| Formula | Space group | System | experiment | Method | Result |
|---|---|---|---|---|---|
| orthorhombic TaTe$_{4}$W | Pmn2$_{1}$, no. 31 | - | - | r2SCAN+rVV10 | calculated E$_{g}$ 0.00 eV |
| tetragonal AsBa$_{2}$Sb$_{3}$Zn$_{2}$ | I4mm, no. 107 | - | - | r2SCAN+rVV10 | volume 28.3 Å³ per atom |
| orthorhombic CsRbS$_{3}$ | Cmc2$_{1}$, no. 36 | - | - | r2SCAN+rVV10 | formation energy from the elements -1.01 eV/atom |
| triclinic BiO$_{4}$Tl$_{5}$ | P1, no. 1 | nonmagnetic calculation | - | r2SCAN | calculated E$_{g}$ 1.20 eV |
| monoclinic Cu$_{2}$Na$_{3}$O$_{6}$Sb | C2/m, no. 12 | - | - | r2SCAN | volume 11.3 Å³ per atom |
| monoclinic HNaO$_{6}$P$_{2}$ | Cc, no. 9 | - | - | r2SCAN | formation energy from the elements -2.11 eV/atom |
| orthorhombic B$_{4}$CaIr$_{4}$Sc | F222, no. 22 | - | - | r2SCAN | shear modulus G 43 GPa; Young's modulus 120 GPa |
| SrMn2SbAs | I4mm | - | - | r2SCAN | formation energy from the elements -0.78 eV/atom |
| tetragonal P$_{2}$S$_{6}$Zr | P4$_{2}$/m, no. 84 | - | - | r2SCAN | formation energy from the elements -0.80 eV/atom |
| Eu2Pd4Pt2B | Imm2 | - | - | r2SCAN | magnetic moment 1.49 μB/atom |
| rhombohedral KO$_{3}$Ru | R$\bar{3}$c, no. 167 | - | - | HSE06 | calculated direct band gap 2.20 eV |
| Na4CoO4 | P-42_1c, no. 114 | - | - | r2SCANh | calculated E$_{g}$ 2.50 eV |
| Sr4CoRe2O12 | R-3m | - | - | r2SCAN+U | largest atom-resolved magnetic moment 2.62 μB; spontaneous magnetization 0.00 T; magnetic energy difference ΔE = E$_{other}$ − E$_{FM}$ (lowest-energy other order) -1 meV per magnetic atom |
| hexagonal Be$_{2}$CsGdPt$_{6}$ | P6/mmm, no. 191 | - | - | r2SCAN | largest atom-resolved magnetic moment 7.02 μB; spontaneous magnetization 0.37 T; abs(P(E$_{F}$)) 9 %; magnetic energy difference ΔE = E$_{other}$ − E$_{FM}$ (lowest-energy other order) 1 meV per magnetic atom |
| monoclinic AuNaSe$_{2}$ | P2$_{1}$/c, no. 14 | - | - | r2SCAN+rVV10 | calculated density 6.66 g/cc; decomposition energy (negative if stable) -45 meV/atom; crystal binding energy relative to isolated atoms 3.17 eV/atom |
| tetragonal GaI$_{7}$Pt$_{2}$ | I4$_{1}$, no. 80 | compare: mixture | - | PBE against the same mixture | PBE energy relative to the mixture of competing phases 51 meV/atom |
| monoclinic IrNb$_{3}$Ni$_{4}$Pt$_{2}$ | C2/m, no. 12 | - | - | r2SCAN | formation energy from the elements -0.45 eV/atom |
| cubic BaBeF$_{4}$ | F$\bar{4}$3m, no. 216 | - | - | r2SCAN+rVV10 | calculated density 4.11 g/cc; decomposition energy (negative if stable) 211 meV/atom; crystal binding energy relative to isolated atoms 5.38 eV/atom |
| trigonal In$_{2}$P$_{3}$RbZn | P3m1, no. 156 | - | - | r2SCAN | calculated E$_{g}$ 1.22 eV |
| orthorhombic B$_{2}$La$_{3}$N$_{4}$ | Immm, no. 71 | - | - | PBE | volume 14.3 Å³ per atom |
| hexagonal BLu$_{3}$O$_{6}$ | P$\bar{6}$2m, no. 189 | - | - | PBE0 | calculated E$_{g}$ 5.68 eV |
| rhombohedral C$_{2}$LiO$_{6}$Sc | R$\bar{3}$, no. 148 | - | - | HSE06, of the electrons alone, at long wavelengths | refractive index 1.698; birefringence 0.230 |
| orthorhombic Fe$_{2}$S | Cmcm, no. 63 | - | - | r2SCAN+rVV10 | formation energy from the elements -0.20 eV/atom |
| rhombohedral CrFe$_{2}$O$_{6}$Zn | R3, no. 146 | - | - | r2SCAN+U | volume 10.0 Å³ per atom |
| monoclinic I$_{4}$Po | C2/c, no. 15 | - | - | HSE06 | calculated E$_{g}$ 2.26 eV |
| orthorhombic AgMgSr | Pnma, no. 62 | - | - | PBE | calculated density 4.30 g/cc; decomposition energy (negative if stable) -31 meV/atom; crystal binding energy relative to isolated atoms 2.15 eV/atom; total density of states (TDOS) at E$_{F}$ 0.61 per eV per atom |
| SrAlF5 | Pnma | - | SrAlF5 (P21/c): volume = 12.76 Å³/atom (295 K, diffraction) | r2SCAN | volume 14.6 Å³ per atom |
| tetragonal Ba$_{2}$ClCsS$_{4}$Sn | I4/mcm, no. 140 | - | - | r2SCAN+rVV10 | magnetic moment 0.00 μB/atom |
| V4SeS3 | Cmcm | - | - | r2SCAN | largest atom-resolved magnetic moment 2.25 μB; spontaneous magnetization 0.00 T |
| (HClO)(BrClO) | P21 | - | - | r2SCAN+D4 | volume 22.6 Å³ per atom |
| monoclinic AlLi$_{2}$O$_{4}$Rh | C2/m, no. 12 | - | - | HSE06 | calculated E$_{g}$ 3.68 eV |
| PbCl2 | Pca21 | - | PbCl2 (Pnma): cohesive energy = 191 kcal/mol (298 K); PbCl2 (cotunnite, Pnma): density = 5.8 g/cm³ (298 K) | r2SCAN+rVV10 | calculated density 5.42 g/cc; crystal binding energy relative to isolated atoms 3.35 eV/atom |